Simulation summary

Q: What does WC give for Ni7Al [Fm-3m]?
A: The average DOS within approximately ±0.4 eV of the Fermi level is 1.300 states/eV per atom, the spin polarization near EF is -36.24 % and the largest atomic spin magnetic moment is 0.465 Bohr magnetons.

Q: What does r2SCAN meta-GGA give for Al substituting for Si (AlSi) in CaMnRuSi2 [I-4m2, no. 119] (1 out of 10)?
A: The energy of substitution is 1.09 eV.

Task: estimate the DFT (PBEsol) result for a (11-20)-oriented film of Ta4SnC2P (slab thickness of about 8 Å, surface indexed in the ordered cell).
Answer: unit-cell edge length a 5.611 Å, unit-cell parameter b 12.62 Å, mean nearest-neighbor separation 2.266 Å and vertical distance between the top and bottom atoms 6.886 Å

As measured, undoped Cu2ZnGeS4 (I-4) has a band gap of 2.25 eV (single crystal, spectroscopic ellipsometry at room temperature).
Task: estimate the evGW@r2SCAN result for Pb substituting for Zn in kesterite Cu2ZnGeS4 [I-4] (1 in 5) (remark: doubtful: the step to a band edge, which was taken from another method's bands, may not hold here).
Answer: calculated largest Eg near the Fermi energy 1.538 eV and calculated ε(lowest unoccupied) − ε(highest occupied) 1.538 eV

Experimentally, Si0.5Ge0.5 (alloy, amorphous) has an optical gap of 1.45 eV (film, hydrogenated a-Si,Ge:H, about 50 at.% Ge, glow discharge, Tauc plot).
Task: estimate the HSE06 hybrid DFT result for Sb substituting for Si (SbSi) (next to 3 Ge and 1 Si) in SiGe [Amm2, no. 38] (+1.5% equibiaxial strain parallel to (10-10), Sb doping level 6.25%).
Answer: calculated largest Eg near the Fermi energy 0.724 eV and calculated ε(lowest unoccupied) − ε(highest occupied) 0.000 eV

Q: What does HSE06 hybrid DFT give for the (110) facet of NaAuC2 [P4/mmm, no. 123] (7.9 Å thick layer)?
A: The mean nearest-neighbor separation is 1.790 Å, the height difference between the highest and lowest nuclei in the film is 5.469 Å and the shortest interatomic distance is 1.234 Å.

Q: What does rev-vdW-DF2 give for Hf2ZrTaSe8 [Pm]?
A: The E_form is -1.20 eV/atom.

Q: What does HSE06 hybrid DFT give for a neutral Ir-site vacancy (VIr) in TaIrCo4 [F-43m, no. 216] (supercell size: 24 atoms, reference: pure elements) (remark: doubtful: it includes the strain energy of another functional's geometry)?
A: The defect formation energy is 2.93 eV.